Cr4Mo3 (I4/mmm, #139) by GGA-PBEsol -> C33 478.4 GPa, C44 88.67 GPa, νH 0.321, longitudinal sound velocity vl (polycrystalline) 6.831 km/s, transverse wave speed cT in a polycrystalline solid 3.506 km/s, ΘD (elastic) 496.7 K
AlCo3Hf2 (P63/mmc, #194) by GGA-PBEsol -> C33 326.8 GPa, C44 41.49 GPa, νH 0.318, longitudinal sound velocity vl (polycrystalline) 5.062 km/s, transverse wave speed cT in a polycrystalline solid 2.617 km/s, ΘD (elastic) 364.8 K
Cd2Mg2S3Te (P3m1, #156) by GGA-PBEsol -> C33 71.02 GPa, C44 13.34 GPa, νH 0.364, longitudinal sound velocity vl (polycrystalline) 4.230 km/s, transverse wave speed cT in a polycrystalline solid 1.954 km/s, ΘD (elastic) 221.6 K
RbK2NbO4 (I-42m) by GGA-PBEsol -> C33 28.31 GPa, C44 15.48 GPa, νH 0.368, longitudinal sound velocity vl (polycrystalline) 3.746 km/s, transverse wave speed cT in a polycrystalline solid 1.712 km/s, ΘD (elastic) 205.4 K
Co4CuAl5 (P4/mmm) by GGA-PBEsol -> C33 261.3 GPa, C44 141.8 GPa, νH 0.241, longitudinal sound velocity vl (polycrystalline) 7.241 km/s, transverse wave speed cT in a polycrystalline solid 4.228 km/s, ΘD (elastic) 617.5 K
GaRh2BaAs (I4mm, #107) by GGA-PBEsol -> C33 68.22 GPa, C44 49.93 GPa, νH 0.243, longitudinal sound velocity vl (polycrystalline) 4.065 km/s, transverse wave speed cT in a polycrystalline solid 2.368 km/s, ΘD (elastic) 286.0 K
Co4HfGe6 (I-42m, #121) by GGA-PBEsol -> C33 282.0 GPa, C44 73.67 GPa, νH 0.320, longitudinal sound velocity vl (polycrystalline) 5.237 km/s, transverse wave speed cT in a polycrystalline solid 2.696 km/s, ΘD (elastic) 369.1 K
Ti4SiBi2 (I4/mcm, #140) by GGA-PBEsol -> C33 203.9 GPa, C44 60.14 GPa, νH 0.249, longitudinal sound velocity vl (polycrystalline) 4.603 km/s, transverse wave speed cT in a polycrystalline solid 2.662 km/s, ΘD (elastic) 330.7 K
Mo3V2Nb4 (P-3m1, #164) by GGA-PBEsol -> C33 295.1 GPa, C44 72.59 GPa, νH 0.392, longitudinal sound velocity vl (polycrystalline) 5.623 km/s, transverse wave speed cT in a polycrystalline solid 2.366 km/s, ΘD (elastic) 318.1 K
NbZr4C4 (I4/m, #87) by GGA-PBEsol -> C33 403.4 GPa, C44 112.2 GPa, νH 0.230, longitudinal sound velocity vl (polycrystalline) 7.510 km/s, transverse wave speed cT in a polycrystalline solid 4.447 km/s, ΘD (elastic) 612.5 K
NbPd3 (P63/mmc) by r2SCAN meta-GGA -> C33 349.6 GPa, C44 61.03 GPa, νH 0.322, longitudinal sound velocity vl (polycrystalline) 5.422 km/s, transverse wave speed cT in a polycrystalline solid 2.779 km/s, ΘD (elastic) 373.3 K
Sc2MgGe2 (P4/mbm, #127) by GGA-PBEsol -> C33 140.5 GPa, C44 82.07 GPa, νH 0.194, longitudinal sound velocity vl (polycrystalline) 6.164 km/s, transverse wave speed cT in a polycrystalline solid 3.797 km/s, ΘD (elastic) 468.6 K
SnTiZr (P4/nmm, #129) by GGA-PBEsol -> C33 213.3 GPa, C44 55.21 GPa, νH 0.354
TiSc4N5 (I4/mmm, #139) by GGA-PBEsol -> C33 465.9 GPa, C44 177.1 GPa, νH 0.192, longitudinal sound velocity vl (polycrystalline) 10.00 km/s, transverse wave speed cT in a polycrystalline solid 6.176 km/s, ΘD (elastic) 920.1 K
SrCaZn2Sn2 (P3m1) by GGA-PBEsol -> C33 41.75 GPa, C44 46.88 GPa, νH 0.200, longitudinal sound velocity vl (polycrystalline) 3.983 km/s, transverse wave speed cT in a polycrystalline solid 2.439 km/s, ΘD (elastic) 276.6 K
AlHf2Ge4 (P-4m2, #115) by HSE06 hybrid DFT -> C33 141.9 GPa, C44 74.74 GPa, νH 0.266
Rh6Ta7 (R-3m, #166) by GGA-PBEsol -> C33 464.5 GPa, C44 87.18 GPa, νH 0.300, longitudinal sound velocity vl (polycrystalline) 5.253 km/s, transverse wave speed cT in a polycrystalline solid 2.807 km/s, ΘD (elastic) 372.0 K
Al3ZnBa (I-4m2, #119) by GGA-PBEsol -> C33 91.71 GPa, C44 42.63 GPa, νH 0.242, longitudinal sound velocity vl (polycrystalline) 4.892 km/s, transverse wave speed cT in a polycrystalline solid 2.853 km/s, ΘD (elastic) 334.4 K
YTi2Ni9 (R-3m) by GGA-PBEsol -> C33 335.7 GPa, C44 65.95 GPa, frequency of the highest optical mode at Γ in the computed cell 401.3 cm-1, νH 0.318, longitudinal sound velocity vl (polycrystalline) 6.088 km/s, transverse wave speed cT in a polycrystalline solid 3.143 km/s
Al6Cu2CoRh (P3m1, #156) by GGA-PBEsol -> C33 267.7 GPa, C44 77.56 GPa, νH 0.248, longitudinal sound velocity vl (polycrystalline) 6.748 km/s, transverse wave speed cT in a polycrystalline solid 3.908 km/s, ΘD (elastic) 531.0 K
Ti4GeN3 (P63/mmc) by HSE06 hybrid DFT -> C33 400.0 GPa, C44 163.5 GPa, νH 0.244
HfZrO (P3m1) by HSE06 hybrid DFT -> C33 320.1 GPa, C44 119.8 GPa, νH 0.241, longitudinal sound velocity vl (polycrystalline) 5.754 km/s, transverse wave speed cT in a polycrystalline solid 3.362 km/s, ΘD (elastic) 444.2 K
Hf2ZrIr9 (P4/mmm) by HSE06 hybrid DFT -> C33 487.1 GPa, C44 239.4 GPa, νH 0.243
Ni5AsTe2 (I4/mmm, #139) by rVV10 -> C33 64.88 GPa, C44 30.02 GPa, νH 0.314
Cu2LaP2 (P4/nmm, #129) by GGA-PBEsol -> C33 180.9 GPa, C44 72.39 GPa, νH 0.306, longitudinal sound velocity vl (polycrystalline) 5.307 km/s, transverse wave speed cT in a polycrystalline solid 2.807 km/s, ΘD (elastic) 369.3 K
NiRhLa2B2N2 (P-4m2, #115) by GGA-PBEsol -> C33 287.8 GPa, C44 71.39 GPa, νH 0.308
GaAgAu2Ba (I-4m2, #119) by GGA-PBEsol -> C33 94.07 GPa, C44 16.56 GPa, νH 0.419, longitudinal sound velocity vl (polycrystalline) 2.924 km/s, transverse wave speed cT in a polycrystalline solid 1.094 km/s, ΘD (elastic) 129.9 K
Bi2SnCd (I-42d, #122) by GGA-PBEsol -> C33 47.20 GPa, C44 16.48 GPa, νH 0.352, longitudinal sound velocity vl (polycrystalline) 2.713 km/s, transverse wave speed cT in a polycrystalline solid 1.298 km/s, ΘD (elastic) 129.8 K
La3CaTe4 (P63/mmc, #194) by HSE06 hybrid DFT -> C33 76.46 GPa, C44 29.77 GPa, νH 0.333
HfGeO4 (I41/amd) by GGA-PBEsol -> C33 464.0 GPa, C44 92.22 GPa, frequency of the highest optical mode at Γ in the computed cell 896.9 cm-1, νH 0.315, longitudinal sound velocity vl (polycrystalline) 6.686 km/s, transverse wave speed cT in a polycrystalline solid 3.475 km/s
Ca5Sr4Ba4 (I4/m, #87) by GGA-PBEsol -> C33 15.04 GPa, C44 11.96 GPa, νH 0.325, longitudinal sound velocity vl (polycrystalline) 2.621 km/s, transverse wave speed cT in a polycrystalline solid 1.335 km/s, ΘD (elastic) 121.1 K
Y2Si2O7 (P43212) by r2SCAN meta-GGA -> C33 318.8 GPa, C44 47.46 GPa, νH 0.304, longitudinal sound velocity vl (polycrystalline) 7.685 km/s, transverse wave speed cT in a polycrystalline solid 4.078 km/s, ΘD (elastic) 589.8 K; vs measured: Y2Si2O7 (C2/m): Poisson's ratio = 0.32